Simulation summary

Li2ZnGe [F-43m] by vdW-DF3-opt2 => volume 14.3 Å³ per atom; vs measured: volume = 14.28 Å³/atom (diffraction)